crystal, space group, system, functional, calculated band gap E_g [eV], measured
Mo4SSe7, "P3m1, No. 156", -, PBE0@PBE, 1.7, -
Cs2AgYBr6, P4/mmm, P4/mmm order with 33% unlike pairs, B3LYP, 1.7, -
Sn2Ti2Zn2Zr, "Fmmm, No. 69", "under biaxial strain of -3% in the (010) plane, other dimensions fixed", PBE, 0.0, -
O6PbSn2Sr, "I-42m, No. 121", -, PBE, 1.4, -
S2SeZn3, "P3m1, No. 156", "(0001) biaxial strain, ε = +1%", PBEsol, 1.4, -
O2Ti, "P3221, No. 154", "(0001) biaxial strain, ε = -1.6%", PBE0, 5.7, unstrained O2Ti (phase not stated): band gap 3.1 eV (298 K)
AlGa3O6, "Cm, No. 8", "ε_[001] = +1.5%, uniaxial", HSE06@PBE, 4.1, "Al0.5Ga1.5O3 (alloy, monoclinic beta, C2/m): band gap 5.15 eV (film, XPS energy loss onset)"
Lu2MgO4, "I4/mmm, No. 139", -, r2SCAN, 3.9, -